{"formula": "ScSbO4", "sg": "P2/c, no. 13", "xc": "HSE06", "calculated electronic band gap [eV]": 4.76}
{"formula": "Ba17CdCr12S36", "sg": "P1", "xc": "HSE06", "calculated electronic band gap [eV]": 1.57}
{"formula": "Mg2SnSiP4", "sg": "I-4, no. 82", "xc": "HSE06", "calculated electronic band gap [eV]": 2.32}
{"formula": "CuIn2Ga2Sb2PTe2", "sg": "I-4m2, no. 119", "xc": "HSE06", "calculated electronic band gap [eV]": 0.59}
{"formula": "Mg2GaPN4", "sg": "Pc, no. 7", "xc": "HSE06", "calculated electronic band gap [eV]": 4.88}
{"formula": "Li3Ba2NbN4", "sg": "C2/c", "xc": "HSE06", "calculated electronic band gap [eV]": 3.45}
{"formula": "Cd2Si2AsP3", "sg": "C2, no. 5", "xc": "HSE06", "calculated electronic band gap [eV]": 1.92}
{"formula": "KNH2", "sg": "P21/m, no. 11", "xc": "HSE06", "calculated electronic band gap [eV]": 3.56}
{"formula": "Ba2InGaO5", "sg": "Imma, no. 74", "xc": "DD-r2SCANH with spin-orbit coupling", "calculated electronic band gap [eV]": 3.99}
{"formula": "tetragonal scheelite BiVO4", "xc": "r2SCAN+rVV10", "calculated electronic band gap [eV]": 2.37}
{"formula": "Tl2Ag2GeTe4", "sg": "Fmm2, no. 42", "xc": "HSE06", "calculated electronic band gap [eV]": 0.71}
{"formula": "AlCr4S8", "sg": "F-43m, no. 216", "xc": "HSE06", "calculated electronic band gap [eV]": 0.00}
{"formula": "AuI3", "sg": "P21/c, no. 14", "xc": "HSE06", "calculated electronic band gap [eV]": 0.83}
{"formula": "Hf2TcRu", "sg": "Fm-3m, no. 225", "case": "spin polarization neglected", "xc": "r2SCAN", "calculated electronic band gap [eV]": 0.00}
{"formula": "1T-TaTe2", "sg": "P-3m1, no. 164", "case": "spin polarization neglected", "xc": "r2SCAN+D4", "calculated electronic band gap [eV]": 0.00, "lab value": "TaTe2 (C2/m): band gap = 0 eV (metallic, no gap)"}
{"formula": "VSbO4", "sg": "Pbcn, no. 60", "xc": "G0W0 with spin-orbit coupling", "calculated electronic band gap [eV]": 3.63}
{"formula": "ZnIn4P4S", "sg": "R3m", "xc": "HSE06", "calculated electronic band gap [eV]": 1.38}
{"formula": "La2Zr2O7", "sg": "Fd-3m", "xc": "DD-RSH-CAM with spin-orbit coupling", "calculated electronic band gap [eV]": 6.72}
{"formula": "ZrNbB3", "sg": "Cmcm", "xc": "r2SCAN", "calculated electronic band gap [eV]": 0.00}
{"formula": "PbGe7", "sg": "P-43m", "xc": "r2SCAN", "calculated electronic band gap [eV]": 0.00}
{"formula": "InGa3Te4", "sg": "P63mc", "xc": "HSE06", "calculated electronic band gap [eV]": 0.91}
{"formula": "Bi4Rh3IrS4", "sg": "R3, no. 146", "xc": "HSE06", "calculated electronic band gap [eV]": 0.80}
{"formula": "Cd2B2O5", "sg": "P-1, no. 2", "xc": "DD-RSH-CAM with spin-orbit coupling", "calculated electronic band gap [eV]": 6.23}
{"formula": "YPO4", "sg": "P21/c, no. 14", "xc": "HSE06", "calculated electronic band gap [eV]": 7.62, "lab value": "YPO4 (I41/amd): optical gap = 8.55 eV (powder, 7 K, exciton peak in VUV luminescence excitation spectrum)"}
{"formula": "HgGeTe", "sg": "Imm2, no. 44", "xc": "HSE06", "calculated electronic band gap [eV]": 0.00}
{"formula": "Ga4SnSb2Se", "sg": "I-42m, no. 121", "xc": "G0W0 with spin-orbit coupling", "calculated electronic band gap [eV]": 0.49}
{"formula": "K2AuSb", "sg": "Cmcm, no. 63", "xc": "HSE06", "calculated electronic band gap [eV]": 1.47}
{"formula": "Zn4B6O13", "sg": "I-43m, no. 217", "xc": "HSE06", "calculated electronic band gap [eV]": 5.44, "lab value": "band gap = 5.71 eV (UV cutoff edge in transmission)"}
{"formula": "PbTe3", "sg": "P4/mmm", "xc": "HSE06", "calculated electronic band gap [eV]": 0.00}
{"formula": "GdBiSe3", "sg": "R3m, no. 160", "xc": "HSE06", "calculated electronic band gap [eV]": 1.59}
{"formula": "Hf2Bi", "sg": "C2/m", "xc": "r2SCAN+rVV10", "calculated electronic band gap [eV]": 0.00}
{"formula": "Sr8LaZr7O24", "sg": "P-1, no. 2", "xc": "r2SCAN0", "calculated electronic band gap [eV]": 0.00}